crystal  symmetry  system  theory  remark  result  measured
monoclinic InAl₂N₃  Cc  -0.75% (010) biaxial strain  DFT-PBEsol  -  CBM effective mass 0.24 m0  -
GeSiO4  C2  -1% uniaxial strain along [001]  DFT (LDA)  -  calculated smallest valence-to-conduction band gap at the same k-point 4.041 eV  -
Li3N  P6/mmm  +0.5% uniaxial strain along [0001]  GW (G0W0@PBEsol)  doubtful: the differences between the cells may be largely numerical noise or rounding  calculated smallest valence-to-conduction band gap at the same k-point 2.056 eV  -
orthorhombic InAgO  Cmme  -  DFT-PBEsol  -  cell volume per atom 18.0 Å^3/atom  -
PtSi  Fm-3m  -  MS2  doubtful: it includes the strain energy of another functional's geometry  ΔE relative to Pnma 390.8 meV/atom  -
A15 V₃Co  -  +1.6% (001) biaxial strain  WC  -  calculated energy gap 0.00 eV  -
hexagonal-diamond Ge  P6₃/mmc  [112̄0]–[0001] shear strain: +2.4%  DFT-r2SCAN  -  lowest ω_opt(Γ) (< 0 if imaginary) 54.36 cm-1  -
orthorhombic Cd₃Zn₃C₂Te₂  Cmm2  -  DFT (LDA)  doubtful: it includes the strain energy of another functional's geometry  E_f 0.54 eV atom⁻¹  -
Ag4Mn3NiO8  C2/m  -  DFT-r2SCAN  -  maximum atom-resolved spin moment 3.790 μB  -
Ba2ZrTiO6  P4mm  started as Cm  DFT (LDA)  -  calculated energy gap 2.26 eV  Ba2ZrTiO6 (alloy, Pm-3m): band gap = 3.3 eV (diffuse reflectance)
GaTaC2  P63mc  -  PET-OMat-S (machine-learned potential)  -  lowest ω_opt(Γ) (< 0 if imaginary) 53.16 cm-1  -
monoclinic YLuSi₂O₇  C2  -  DFT-r2SCAN  -  E_f -3.50 eV atom⁻¹  -